First-principles data

formula & space group & system & functional & result & measured \\
\hline
(11$\bar{2}$0) Zn$_{4}$MnSe$_{5}$ surface & R3m, rhombohedral & 8.2 Å film & AM05 & IP 4.98 eV & - \\
MnS & I$\bar{4}$m2, tetragonal & - & revPBE & largest single-site spin moment (m$_{max}$) 4.374 Bohr magnetons & MnS (α, Fm-3m): ordered moment 5 μB (for Mn, low temperature, neutron diffraction) \\
4H-ZnSe & P6$_{3}$mc, hexagonal & - & GGA-PBEsol & cell volume per atom 22.4 Å³ per atom & ZnSe (F-43m): volume 22.55 Å³/atom (diffraction) \\
LaBN2 & P-1 & S substituting for N (site 5 of 6), 1 in 12 & SevenNet-l3i5+D3(BJ) (machine-learned potential) & energy of substitution 0.19 eV & - \\